{"formula": "Mg2SnI6 (01-15)", "sg": "No. 160", "xc": "r2SCAN+rVV10", "surface formation energy [J/m2]": 0.15}
{"formula": "B2AsP (120)", "sg": "No. 33", "xc": "r2SCAN meta-GGA", "ionization energy [eV]": 5.03}
{"formula": "V14Mo14PoO76", "sg": "No. 146", "xc": "HSE06 hybrid DFT", "theoretical VBM–CBM gap [eV]": 1.08}
{"formula": "La3NTe3", "sg": "No. 12", "xc": "r2SCAN+rVV10", "theoretical density [g cm⁻³]": 6.12, "signed distance to the hull of all other phases (positive above) [meV atom⁻¹]": 32, "cohesive energy per atom [eV atom⁻¹]": 5.45}
{"formula": "FeNi2Zn", "sg": "No. 225", "xc": "r2SCAN meta-GGA", "ΔEf [eV atom⁻¹]": -0.13}
{"formula": "Zr5In12Sn3 (121)", "sg": "No. 87", "xc": "r2SCAN meta-GGA", "surface formation energy [J/m2]": 0.98}
{"formula": "Nb2ReRuAu2", "sg": "No. 51", "xc": "DFT (PBEsol)", "shear elastic modulus [GPa]": 56, "elastic modulus [GPa]": 156}
{"formula": "tricalcium arsenate", "sg": "No. 167", "xc": "r2SCAN meta-GGA", "mean atomic volume [Å³ per atom]": 13.2}
{"formula": "Ba2PtHfO6", "sg": "Fm-3m", "xc": "r2SCAN+rVV10", "theoretical density [g cm⁻³]": 9.09, "signed distance to the hull of all other phases (positive above) [meV atom⁻¹]": -16, "cohesive energy per atom [eV atom⁻¹]": 6.20}
{"formula": "BiCdSbO6", "sg": "No. 149", "xc": "HSE06 hybrid DFT", "theoretical VBM–CBM gap [eV]": 2.37}
{"formula": "Ir15Cu", "sg": "No. 229", "case": "spin-restricted", "xc": "r2SCAN meta-GGA", "theoretical VBM–CBM gap [eV]": 0.00}
{"formula": "Si5As6O25", "sg": "R3", "xc": "HSE06 hybrid DFT", "theoretical minimum direct energy gap [eV]": 4.68}
{"formula": "LiRuZnSb", "sg": "F-43m", "xc": "r2SCAN+rVV10", "magnetic moment [μB/atom]": 0.00}
{"formula": "GdMg3(BF4)8", "sg": "No. 2", "xc": "r2SCAN+rVV10", "theoretical density [g cm⁻³]": 3.08, "signed distance to the hull of all other phases (positive above) [meV atom⁻¹]": 76, "cohesive energy per atom [eV atom⁻¹]": 5.30}
{"formula": "AgPaO3", "sg": "No. 167", "xc": "r2SCAN+rVV10", "ΔEf [eV atom⁻¹]": -2.75}
{"formula": "vaterite-type YBO3", "sg": "C2/c", "xc": "PBEsol ΔSCF, scaled to measurement", "first 4f-to-5d absorption energy E_abs of Ce(III) [eV]": 3.48, "5d-to-4f radiative transition energy of trivalent cerium [eV]": 3.34}